crystal & symmetry & system & theory & remark & result & expt. \\
\hline
Hf3Fe2Cu & P4/mmm & - & DFT-r2SCAN & - & near-Fermi-level density of states (DOS, window half-width ≈ 0.4 eV) 0.531 states/eV per atom & - \\
B4Co4La & P4_2/n & - & DFT-HSE06 & - & near-Fermi-level density of states (DOS, window half-width ≈ 0.4 eV) 0.276 states/eV per atom & - \\
Ge7Si5C2 & R3m & neutral Si vacancy (next to 4 Ge), 42-atom cell & DFT-PBEsol & - & near-Fermi-level density of states (DOS, window half-width ≈ 0.4 eV) 0.177 states/eV per atom & - \\
C9Mg2Nb16 & C2/m & close pair & DFT-r2SCAN & - & near-Fermi-level density of states (DOS, window half-width ≈ 0.4 eV) 0.487 states/eV per atom & - \\
NbZn3 & P-6m2 & - & DFT-r2SCAN & - & near-Fermi-level density of states (DOS, window half-width ≈ 0.4 eV) 0.544 states/eV per atom & - \\
Hf2S2SeTe & P1 & phosphorus-on-sulfur substitution (P_{S}) (site 2 of 4), 1 in 8 & DFT (LDA) & - & near-Fermi-level density of states (DOS, window half-width ≈ 0.4 eV) 0.230 states/eV per atom & - \\
Co3GaSc2 & P6_3/mmc & - & DFT-PBEsol & doubtful: it relaxed to a cell whose proportions differ from the given one's by over 8% & near-Fermi-level density of states (DOS, window half-width ≈ 0.4 eV) 1.214 states/eV per atom; spin polarization P close to the Fermi level -8.43 %; arithmetic mean of the Voigt and Reuss shear moduli 61.69 GPa; isotropic Young's modulus in the Voigt–Reuss–Hill (VRH) scheme 162.8 GPa; elastic stiffness c11 267.6 GPa; elastic stiffness c12 96.51 GPa & - \\
La4PtRhTe2 & P2/m & neutral rhodium antisite on the tellurium site (Rh_{Te}) (site 1 of 2), 32-atom cell & DFT-HSE06 & - & near-Fermi-level density of states (DOS, window half-width ≈ 0.4 eV) 0.504 states/eV per atom & - \\
BiPd12Zn3 & P4/mmm & neutral palladium vacancy (V_{Pd}) (site 2 of 5), 32-atom cell & DFT-PBEsol & - & near-Fermi-level density of states (DOS, window half-width ≈ 0.4 eV) 0.783 states/eV per atom & - \\
SrZnBi2 & I4/mmm & - & optB88-vdW & doubtful & near-Fermi-level density of states (DOS, window half-width ≈ 0.4 eV) 0.235 states/eV per atom & - \\
Ag5Au3PdSn3 & P3m1 & copper-on-palladium substitution (Cu_{Pd}), 1 in 4 & r2SCAN+SOC & - & near-Fermi-level density of states (DOS, window half-width ≈ 0.4 eV) 0.328 states/eV per atom & - \\
CoIrSi4 & P4/mmm & copper-on-iridium substitution (Cu_{Ir}), 1 in 4 & DFT-r2SCAN & - & near-Fermi-level density of states (DOS, window half-width ≈ 0.4 eV) 0.258 states/eV per atom & - \\
Ir3Zr5 & P6_3/mcm & - & vdW-DF-cx & - & near-Fermi-level density of states (DOS, window half-width ≈ 0.4 eV) 0.875 states/eV per atom & - \\
tetragonal spinel O4V2Zn & - & - & DFT (LDA) & - & near-Fermi-level density of states (DOS, window half-width ≈ 0.4 eV) 0.645 states/eV per atom; largest on-site spin moment 1.474 μB & ordered moment 0.65 μB (for V, 1.8 K, neutron powder diffraction) \\
CrCu7 & Fm-3m & Fe substituting for Cr, 1 in 4 & DFT-r2SCAN & - & near-Fermi-level density of states (DOS, window half-width ≈ 0.4 eV) 0.385 states/eV per atom; spin polarization P close to the Fermi level -25.75 %; net magnetic moment of the simulation cell (spin only) 15.6 μB; largest on-site spin moment 3.565 μB & - \\
Ru & - & substitutional copper atom (Cu_{Ru}), under +1.6% of biaxial strain in the (0001) plane, 6.25% Cu & optB88-vdW & - & near-Fermi-level density of states (DOS, window half-width ≈ 0.4 eV) 0.933 states/eV per atom & - \\
As3Sb2Sc6Te & C2/m & neutral antimony vacancy (V_{Sb}), 36-atom cell & DFT-HSE06 & - & near-Fermi-level density of states (DOS, window half-width ≈ 0.4 eV) 0.284 states/eV per atom & - \\
AsS2SeSn4 & P2/m & neutral sulfur antisite on the arsenic site (S_{As}), 32-atom cell & DFT-r2SCAN & - & near-Fermi-level density of states (DOS, window half-width ≈ 0.4 eV) 0.284 states/eV per atom & - \\
Ba5O14V5 & P-3m1 & nitrogen-on-oxygen substitution (N_{O}) (2-fold site), 1 in 14 & DFT-r2SCAN & - & near-Fermi-level density of states (DOS, window half-width ≈ 0.4 eV) 0.237 states/eV per atom; spin polarization P close to the Fermi level 97.80 %; net magnetic moment of the simulation cell (spin only) 6 μB; largest on-site spin moment 1.766 μB & - \\
Bi3PdZr2 & P-4m2 & - & DFT-r2SCAN & - & near-Fermi-level density of states (DOS, window half-width ≈ 0.4 eV) 0.545 states/eV per atom & - \\
Sr3Ni4Ge4 & I-43m & neutral Ge-on-Ni antisite, 33-atom cell & DFT-PBEsol & - & near-Fermi-level density of states (DOS, window half-width ≈ 0.4 eV) 0.571 states/eV per atom & - \\
TaTi2SnSe8 & P3m1 & - & DFT (LDA) & - & near-Fermi-level density of states (DOS, window half-width ≈ 0.4 eV) 0.405 states/eV per atom & - \\
C2HfNTi2 & P3m1 & - & r2SCAN+rVV10+SOC & - & near-Fermi-level density of states (DOS, window half-width ≈ 0.4 eV) 0.208 states/eV per atom & - \\
Y2Rh3GaGe4 & P-4m2 & - & DFT-r2SCAN & - & near-Fermi-level density of states (DOS, window half-width ≈ 0.4 eV) 0.440 states/eV per atom & - \\